- Ca2GaTe4 (space group P21/m): PET-OMAD-S (machine-learned potential) volume 29.5 Å³ per atom
- NaSrLaBr6 (space group P3): HSE volume 29.5 Å³ per atom
- MoFeIrSn (space group R3m): PET-OMat-S (machine-learned potential) volume 15.7 Å³ per atom
- CsKTl2Se4 (space group I422), ordered, space group I422, 33% unlike pairs: HSE volume 32.8 Å³ per atom
- TiCo2Si6 (space group P-3m1): PET-OMat-S (machine-learned potential) volume 14.1 Å³ per atom
- GaB3N4 (space group Imm2), at 4 GPa: r2SCAN+D4 volume 9.6 Å³ per atom
- SrPbLa2CoTe2O12 (space group R3): HSE volume 13.2 Å³ per atom
- SrRh2Ga2 (space group Fddd): GGA-PBEsol volume 19.9 Å³ per atom
- In4AlP4Sb (space group Imm2), external pressure of 2 GPa: GGA-PBEsol volume 25.2 Å³ per atom
- In3Se2S (space group P3m1), at 3 GPa: rev-vdW-DF2 volume 26.4 Å³ per atom
- Zn3SnHg2S6 (space group P1), -3.6% uniaxial strain along [100]: HSE volume 23.6 Å³ per atom
- Nb3Au (space group Pm-3n), -1.5% biaxial strain in the (111) plane: MACE-MPA-0 (machine-learned potential) volume 17.6 Å³ per atom; vs measured: unstrained Nb3Au (Pm-3n): volume 17.73 Å³/atom (diffraction)
- Cs2KYBr6 (space group I4/mmm): HSE volume 41.7 Å³ per atom
- B2 RuGa, +0.75% biaxial strain parallel to (001): r²SCAN volume 13.6 Å³ per atom; vs measured: unstrained RuGa (Pm-3m): volume 13.64 Å³/atom (diffraction)
- LuPt7 (space group Fm-3m): GGA-PBEsol volume 15.7 Å³ per atom
- KRbSe2O8F2 (space group P1), -1% biaxial strain parallel to (010): HSE volume 17.6 Å³ per atom
- Mg2ZnHgSe4 (space group Cm), -1% strain applied along the [100] axis: GGA-PBEsol volume 25.7 Å³ per atom
- CsK2InBr4 (space group I4/mmm), external pressure of 1 GPa: r2SCAN-L volume 37.1 Å³ per atom
- Sb7O5F11 (space group C2), external pressure of 5 GPa: PET-OMAD-S (machine-learned potential) volume 13.2 Å³ per atom
- CaCdPH (space group P63mc): r²SCAN volume 19.1 Å³ per atom
- AuHgF5 (space group C2/m): SevenNet-0 (machine-learned potential) volume 18.8 Å³ per atom
- In3BN4 (space group R-3m), external pressure of 6 GPa: PET-OMat-S (machine-learned potential) volume 10.8 Å³ per atom
- Y5ScIr3Pd3 (space group Imm2): MACE-MPA-0 (machine-learned potential) volume 20.3 Å³ per atom
- zinc-blende SnGe: r²SCAN volume 28.8 Å³ per atom